Within HSE06@PBE, ordered Al0.5Ga0.5P0.75As0.25 [Pm, no. 6] is found to have a computed Eg of 1.93 eV.

Pb3AsPO8 [R3m] (at 2 GPa) was studied in vdW-DF-C09, where its computed Eg equals 3.11 eV.

ordered Sc0.5Al0.5N [P3m1, no. 156] was studied in GW (G₀W₀@PBEsol), where its computed Eg equals 4.32 eV.

Within PBE, ZrAgGe [I4/mmm, no. 139] is found to have a computed Eg of 0.00 eV.

ZnAl2O4 spinel [Fd-3m, no. 227] (+2.4% (001) biaxial strain, out-of-plane dimension fixed) was studied in HSE06@PBE, where its computed Eg equals 5.57 eV.

alpha-GaN was studied in PBE, where its computed Eg equals 1.73 eV. In experiments on it, the band gap is 3.4 eV (wurtzite, at Γ).

Within PBE, KLiBr3 [R3c, no. 161] (using the KAgBr3 cell parameters) is found to have a computed Eg of 0.00 eV.

Within HSE06@PBE, SnSi4Ge5 [I-4] (-1% uniaxial strain along [001]) is found to have a computed Eg of 0.94 eV.

Within vdW-DF-cx, ordered Hf1.5Ti1.5N2 [R32, no. 155] (at 4 gigapascals) is found to have a computed Eg of 0.00 eV.

orthorhombic tridymite (SiO2) [C2221, no. 20] (under uniaxial strain of +1.6% in the [100] direction) was studied in PBE, where its computed Eg equals 5.48 eV. In experiments on unstrained SiO2 (quartz, P3121), the band gap is 9.0 eV (approximate).

Mg2ZnO3 [P-3m1, no. 164] (under biaxial strain of -1% in the (0001) plane) was studied in PBEsol, where its computed Eg equals 2.21 eV.

Within LDA, ordered Hf0.5Ti0.5TaNbC3 [P3m1, no. 156] (under uniaxial strain of +1.2% in the [0001] direction) is found to have a computed Eg of 0.00 eV.

Within PBE, Cd2HgSe3 [P3m1, no. 156] is found to have a computed Eg of 0.00 eV.

Within PBE+D3(BJ), NbPBr [P-6m2, no. 187] (under biaxial strain of +0.75% in the (0001) plane) is found to have a computed Eg of 0.00 eV.

Within HSE06@PBE, a freestanding sheet of ordered Sn0.5Si0.5SSe (+1.2% in-plane biaxial strain) is found to have a computed Eg of 0.91 eV.

Fe2CoNiB4 [Pm, no. 6] (under biaxial strain of -0.5% in the (100) plane) was studied in PBE, where its computed Eg equals 0.00 eV.

TaNbMo3 [Cm] (+2% uniaxial strain along [010]) was studied in rev-vdW-DF2, where its computed Eg equals 0.00 eV.

ordered Ba0.5Sr0.5TiO3 [Pmm2, no. 25] was studied in PBE, where its computed Eg equals 1.87 eV. As measured, Ba0.5Sr0.5TiO3 (alloy, Pm-3m) has an optical gap of 3.96 eV (film).

PtSe2 [P-3m1, no. 164] (using the SnSe2 cell parameters) was studied in rev-vdW-DF2, where its computed Eg equals 0.35 eV. Measurements on PtSe2 (1T, P-3m1) find a band gap of 0.62 eV (film, bilayer, scanning tunneling spectroscopy).

Within HSE06@PBE, GaAlN2 [P3m1] is found to have a computed Eg of 3.75 eV.

Within PBE0@PBE, Ba4HfO6 [R-3c] (-0.5% biaxial strain in the (0001) plane) is found to have a computed Eg of 5.41 eV.

Sr3PbTi2O9 [P4/mmm, no. 123] was studied in PBE0, where its computed Eg equals 2.55 eV.

ordered MoSe1.5Te0.5 [P3m1, no. 156] (-3% (0001) biaxial strain, out-of-plane dimension fixed) was studied in HSE06, where its computed Eg equals 1.04 eV. In experiments on MoSe1.5Te0.5 (alloy, P63/mmc), the optical gap is 1.42 eV (1 layer, photoluminescence peak).

Within LDA, ordered Cs1.5Rb0.5LiInI6 [R3m, no. 160] is found to have a computed Eg of 0.93 eV.